EAM (force field) run on Ni2Pd [I4/mmm, No. 139] finished: volume = 12.4 Å³ per atom
PET-OMat-S (machine-learned potential) run on Co2IrPd2Si5 [P4mm] finished: volume = 12.7 Å³ per atom
r²SCAN run on NbTiSi4 [Amm2, No. 38] finished: volume = 14.5 Å³ per atom
PBE+U run on Cr2MgP4O14 [P-1, No. 2] finished: volume = 11.8 Å³ per atom
GGA-PBEsol run on ZnCdLi2F6 [R3, No. 146] finished: volume = 11.1 Å³ per atom
PET-MAD-S 1.6 (machine-learned potential) run on Ge3C [P3m1, No. 156] finished: volume = 17.1 Å³ per atom
PET-MAD-S 1.6 (machine-learned potential) run on NbTa2C3 [P-6m2, No. 187], -1% axial strain in the [0001] direction finished: volume = 12.9 Å³ per atom
rev-vdW-DF2 run on Ti2Si3C5 [R3m, No. 160] finished: volume = 11.5 Å³ per atom
PET-OMAD-S+D3(BJ) (machine-learned potential) run on AlGa5N6 [Cm, No. 8], (001) in-plane biaxial strain of -1.5% finished: volume = 10.8 Å³ per atom
Stillinger-Weber (force field) run on Cd2SSe [Cm, No. 8], (100) in-plane biaxial strain of +1% finished: volume = 26.6 Å³ per atom
MACE-MPA-0 (machine-learned potential) run on FeCrO3 [R-3, No. 148] finished: volume = 10.6 Å³ per atom
rSCAN run on KMgSb [P4/nmm], -3% biaxial strain in the (001) plane finished: volume = 30.8 Å³ per atom [expt.: unstrained KMgSb (P4/nmm): volume 31.65 Å³/atom (diffraction)]
PET-OMat-S (machine-learned potential) run on ZnGePAs [R3m, No. 160] finished: volume = 22.3 Å³ per atom
SevenNet-0 (machine-learned potential) run on Sn2Ni3Sb2 [Cm, No. 8], (001) in-plane biaxial strain of -1% finished: volume = 18.5 Å³ per atom
PBE+D3(BJ) run on ReMoW2S8 [Pmm2, No. 25] finished: volume = 17.2 Å³ per atom
GGA-PBE run on manganese sulfide (MnS) [Cmc21, No. 36] finished: volume = 20.7 Å³ per atom [expt.: MnS (F-43m): volume 21.95 Å³/atom (diffraction)]
MACE-MPA-0 (machine-learned potential) run on calcite calcium carbonate, at a pressure of 2 GPa finished: volume = 12.3 Å³ per atom [expt.: CaCO3 (R-3c) at ambient pressure: volume 12.23 Å³/atom (298 K, diffraction)]
r²SCAN run on alpha-nickel(II) sulfide finished: volume = 13.2 Å³ per atom [expt.: volume 13.71 Å³/atom (300 K, diffraction)]
GGA-PBE run on CdHgMn2 [Fm-3m, No. 225], -1.2% axial strain in the [111] direction finished: volume = 17.7 Å³ per atom
PBE+D3(BJ) run on TiPBr [P3m1, No. 156] finished: volume = 20.7 Å³ per atom
DFT-LDA run on MgZnTe2 [R-3m] finished: volume = 24.2 Å³ per atom
GGA-PBEsol run on Nb4TaC5 [C2/m, No. 12], +3% axial strain in the [010] direction finished: volume = 11.2 Å³ per atom
DFT-LDA run on δ-molybdenum mononitride [P63mc, No. 186], (0001) in-plane biaxial strain of -2% finished: volume = 9.4 Å³ per atom [expt.: unstrained MoN (P63mc): volume 10.01 Å³/atom (diffraction)]
optB88-vdW run on Sn2HfBa3O9 [P4/mmm, No. 123], (001) in-plane biaxial strain of -2% finished: volume = 14.4 Å³ per atom